Simulation summary

Crystal; Space group; System; Theory; Remark; Result; measured
HgBe7S5Se3; P3m1; -; GGA-PBEsol; -; "photon energy at which the absorption coefficient reaches 10 μm⁻¹ 3.763 eV; reflectance R at λ = 589 nm 21.59 %; optical constant n at 589 nm 2.735; extinction coefficient k at 589 nm 0.062; optical constant n at 193 nm 3.277; extinction coefficient k at 193 nm 2.567"; -
AgCdAlTe3; Cm; biaxially strained by +0.8% in the (001) plane; GGA-PBEsol; doubtful; hole effective mass (harmonic mean over directions) 0.164 mₑ; -
ordered Ga0.4Al0.6P0.2As0.8; Imm2; -; GGA-PBEsol; -; formation enthalpy -0.40 eV atom⁻¹; -
PdSnTeSe3; P21; -1% uniaxial strain along [010]; GGA-PBEsol; -; "electronic DOS in a window of about ±0.4 eV centered on the Fermi energy 0.293 states/eV per atom; strain energy 0.207 meV per atom; uniaxial stress (+ tensile, − compressive) -0.492 GPa"; -
ZnY2Pd3; P4/mmm; biaxially strained by +2% in the (001) plane; HSE; -; calculated band gap 0.00 eV; -
MgSnBi2; P4/mmm; keeping the CdSnBi2 lattice; DFT-LDA; -; calculated band gap 0.00 eV; -
CuHf; Pm-3m; -; DFT-LDA; -; compression modulus 154 GPa; -
TaMnNi5Rh; Pmmm; under uniaxial strain of +1.6% in the [010] direction, other dimensions fixed; r²SCAN; -; "electronic DOS in a window of about ±0.2 eV centered on the Fermi energy 0.656 states/eV per atom; near-E_F spin polarization -38.80 %; max. atomic spin moment m_s 3.851 μB; strain energy 3.301 meV per atom; uniaxial stress (+ tensile, − compressive) 5.359 GPa"; -
ZrOsCoGa; F-43m; keeping the ZrFeCoGa lattice; optPBE-vdW; -; magnetization M 0.00 Bohr magnetons per atom; -
BaCu4Se3; Cmcm; +3% biaxial strain in the (100) plane, other dimensions held; r²SCAN; -; "mean nearest-neighbour distance 2.548 Å; shortest Cu nearest-neighbour distance 2.404 Å; maximum distance from Cu to its first-shell neighbors 2.965 Å"; -
Nb6FePd; Pm-3; -; BEEF-vdW; -; compression modulus 188 GPa; -
BaCrMoO6; Cm; keeping the CaCrMoO6 lattice; r2SCAN-L; -; magnetization M 0.22 Bohr magnetons per atom; -
LiYTi2O6; R3; -; HSE06+BSE; -; "binding energy of the lowest Q = 0 exciton 0.664 eV; lowest optically allowed excitonic transition energy 4.306 eV; refractive index at 589 nm including excitonic effects 2.392"; -
Rh4NiCu5; P3m1; on the lattice of Co4NiCu5; HSE; -; "electronic DOS in a window of about ±0.2 eV centered on the Fermi energy 0.390 states/eV per atom; near-E_F spin polarization -10.68 %; max. atomic spin moment m_s 1.003 μB"; -
CuIn2Bi; R3m; biaxially strained by +1.2% in the (0001) plane; HSE; -; calculated band gap 0.00 eV; -
diindium pentatelluride(II); -; -; rVV10; -; calculated band gap 0.52 eV; -
HfTaSi; P-62m; -; PET-OMat-S (machine-learned potential); -; "elastic stiffness constant C44 101.8 GPa; Poisson's ratio from the Hill-averaged bulk and shear moduli 0.293; v_L (polycrystal) 4.793 km s⁻¹; transverse sound velocity v_t of the polycrystalline aggregate 2.592 km s⁻¹; θ_D^el 330.6 K"; -
AgPS3; Immm; -; PET-OMat-S (machine-learned potential); -; cell volume per atom 28.0 Å3/atom; AgPS3 (C2/m): volume = 21.13 Å³/atom (diffraction)
CsCuAs; C2/m; -0.5% biaxial strain in the (100) plane; PET-OMAD-S (machine-learned potential); -; cell volume per atom 29.6 Å3/atom; -
Zr2Fe2GeSb; I-42d; spins ferromagnetic; LAK; -; magnetization M 0.50 Bohr magnetons per atom; -
Au3Ni4In2; C2/m; -; GGA-PBEsol; -; "volumetric mass density 13.37 g cm⁻³; mean nearest-neighbour distance 2.624 Å; lattice parameter along the a axis 7.977 Å; unit-cell parameter b 4.087 Å; c-axis length 8.131 Å; conventional unit-cell parameter β 98.62 °"; -
C4H8N10O8; P-1; -; r2SCAN+D4; -; cell volume per atom 9.5 Å3/atom; volume = 9.79 Å³/atom (296 K, diffraction)
A15 Ta3Au; Pm-3n; -; HSE; -; calculated band gap 0.00 eV; band gap = 0 eV (A15, a metal, no gap)
NbCoGa; P-62m; keeping the NbCoSn lattice; r²SCAN; -; electronic DOS in a window of about ±0.2 eV centered on the Fermi energy 0.790 states/eV per atom; -